Simulation summary

When Pb3SeSI2 (space group Cm) is calculated with r2SCAN, the harmonic mean of the directional hole effective masses is 0.465 m0.

When Co$_3$IrTi$_2$ (space group R-3m) is calculated with SCAN (remark: doubtful: it includes the strain energy of another functional's geometry), the ΔH$_f$ is -0.41 eV per atom.

When Ga$_3$In$_3$PSb$_5$ (space group Pmm2) (biaxial ε$_∥$ = -1.2%, (001) plane) is calculated with LDA, the calculated bandgap is 0.00 eV.

When Ge$_2$Ni$_7$V (space group I4/mmm) (at 2 gigapascals) is calculated with r2SCAN, the DOS within ~0.2 eV of E$_F$ is 0.429 states/eV per atom.

When Co$_2$FePd$_2$ (space group I4mm) is calculated with r2SCAN+SOC, the total magnetic moment per atom is 1.46 Bohr magnetons per atom.

When ClISn (space group Pnma) is calculated with r2SCAN+rVV10, the length of lattice vector a is 8.522 Å, the unit cell dimension b is 4.387 Å, the lattice constant c is 10.14 Å, the mass per unit volume is 4.925 g/cc and the average nearest-neighbor distance is 2.772 Å. Experimentally, it has a = 8.42, b = 4.43, c = 10.04 Å (X-ray diffraction, on the paper's own axes).

We ran SCAN on Mn4CuGaC2 (space group P-6m2) and found that its total magnetic moment per atom is 1.29 Bohr magnetons per atom.

When C$_8$H$_{18}$N$_2$O$_4$ (space group C2/m) is calculated with vdW-DF-C09 (remark: doubtful: it includes the strain energy of another functional's geometry), the ΔH$_f$ is -0.49 eV per atom.